First-principles data

- A15 Mo3Si, neutral Si-on-Mo antisite defect (SiMo), supercell of 32 atoms, under molybdenum-rich conditions: DFT-PBEsol defect formation energy 2.55 eV
- MoTeSe (C2/m), ultrathin sheet, 2-layer: DFT (LDA) cleavage energy 0.22 J/m2
- chalcostibite CuSbS2(010) surface, 9.6 Å thick film: PBE+D3 ionization energy 5.04 eV; vs expt.: CuSbS2 (Pnma): ionisation energy = 4.98 eV (thermally treated, after in vacuo surface cleaning, residual Na and oxide, XPS)
- ordered Ge0.5Si0.5O2(001) surface (P21/c), 7.0 Å thick film: PBE0@PBE electron affinity 3.30 eV
- zinc-blende HgSe (F-43m), (110) surface, 8.9 Å film: DFT-PBE electron affinity 4.77 eV
- PbSnO2 (P4mm): DFT (LDA) calculated smallest direct gap 1.807 eV
- TiMo (Cmmm), neutral missing Ti atom (VTi), supercell of 32 atoms, under molybdenum-rich conditions: MACE-MPA-0 (machine-learned potential) defect formation energy 2.61 eV
- MgHgS2 (R3m), neutral S vacancy (next to 1 Hg and 3 Mg), 28-atom cell: HSE06@PBE calculated widest gap near the Fermi level 2.064 eV, calculated gap between filled and empty levels 2.064 eV
- D019 Mg0.25Cd0.75 (P63/mmc), Pb at the Cd position (PbCd), 1 in every 18 substituted: PET-MAD-S 1.6 (machine-learned potential) (remark: doubtful: it relaxed to a cell whose proportions differ from the given one's by over 8%) substitution energy 0.46 eV
- BaAl4 (I4/mmm): DFT-PBEsol (remark: doubtful: it includes the strain energy of another functional's geometry) energy of formation -0.25 eV/atom; vs expt.: formation enthalpy = -28 kcal/mol, or -0.243 eV/atom (298 K)
- monoclinic AlGaO3 (C2/m): DFT-PBEsol energy of mixing from Ga2O3 and Al2O3 in the C2/m structure 24.61 meV/atom
- Na2MgSe2 (Ibam), P at the Se position (PSe), 1 in every 12 substituted: DFT-r2SCAN calculated widest gap near the Fermi level 1.602 eV, calculated gap between filled and empty levels 0.783 eV
- ordered Sn0.5Ge0.5O2(001) surface (P21/c), 7.6 Å thick film: DFT (LDA) calculated smallest direct gap 0.836 eV
- TiTaC2(11-20) surface (R-3m), 6.2 Å thick film: DFT-PBEsol surface energy 3.84 J/m2
- CoNiCu2 (I-4m2): EAM (force field) lowest optical phonon at the zone centre (negative if imaginary) 192.2 cm⁻¹
- Zn4S2SeTe (Cm): Stillinger-Weber (force field) volume 22.9 Å³/atom
- CsHSO4 (P21/c): DFT-PBEsol volume 16.2 Å³/atom; vs expt.: volume = 16.34 Å³/atom (diffraction)
- WMoN(11-20) surface (R3m), 7.2 Å thick film: DFT-PBEsol surface energy 3.18 J/m2
- KO3Cl, (010)-oriented film, around 11 angstroms thick, outermost oxygen swapped out for sulfur: DFT-PBEsol mean distance to the nearest neighbour 1.783 Å, height between the outermost atoms 11.55 Å, distance from a replaced site to the nearest atom of the rest of the film 1.987 Å
- Sc4IrCuAl2 (R-3m), biaxially strained by +0.5% in the (0001) plane ({111} in cubic notation): DFT-PBE density of states within about 0.4 eV of the Fermi level 0.595 states/eV per atom
- 3R-GaSe, neutral Se-on-Ga antisite defect (SeGa) (site 2 of 2), -1% biaxial (0001) strain, 28-atom supercell, Ga-rich conditions: PET-OMat-S+D3(BJ) (machine-learned potential) defect formation energy 3.78 eV
- CoPt(001) surface (Pmma), 4.6 Å thick film: DFT-PBEsol net moment 1.30 μB/atom
- WMoSe3Te (P3m1), neutral Te vacancy, 24-atom cell, from the pure elements: SevenNet-0+D3(BJ) (machine-learned potential) defect formation energy 2.05 eV
- CoNi3Si8 (Pm-3m), neutral Co-on-Si antisite, 24-atom cell: DFT-PBEsol density of states within about 0.4 eV of the Fermi level 0.364 states/eV per atom, spin polarisation near the Fermi level -18.28 %, net spin moment of the cell 1.644 μB, largest spin moment on one atom 1.158 μB
- ordered CdSe0.5S0.5(100) surface (Pmn21), 6.4 Å thick film: DFT-r2SCAN surface energy 0.43 J/m2
- NbC (F-43m): revPBE (remark: doubtful: it includes the strain energy of another functional's geometry) energy of formation -0.08 eV/atom; vs expt.: NbC (cubic, Fm-3m): formation enthalpy = -138.1 kJ/mol (298 K)
- ordered In0.5Ga0.5Te (R-3m), Zn at the In position (ZnIn), 1 in every 7 substituted: DFT-PBEsol density of states within about 0.4 eV of the Fermi level 0.322 states/eV per atom
- IrO2(001) surface (P42/mnm), 8.0 Å thick film: rVV10 work function 5.23 eV
- alpha-quartz SiO2 (P3221), B substituting for Si, 1 in 9: DFT-PBEsol net spin moment of the cell 1 μB, largest spin moment on one atom 0.231 μB
- Na2MgMn3O8 (R-3m): DFT-r2SCAN (remark: doubtful: it includes the strain energy of another functional's geometry) energy of formation -2.14 eV/atom
- ordered SnS0.5Se1.5 (P21/m), ultrathin sheet, 2-layer: r2SCAN+D3(BJ) cleavage energy 0.31 J/m2
- ordered InSb0.75As0.25 (P-43m), neutral In-on-As antisite defect (InAs), supercell size: 32 atoms, reference: pure elements: AM05 (remark: doubtful: it includes the strain energy of another functional's geometry) defect formation energy 1.33 eV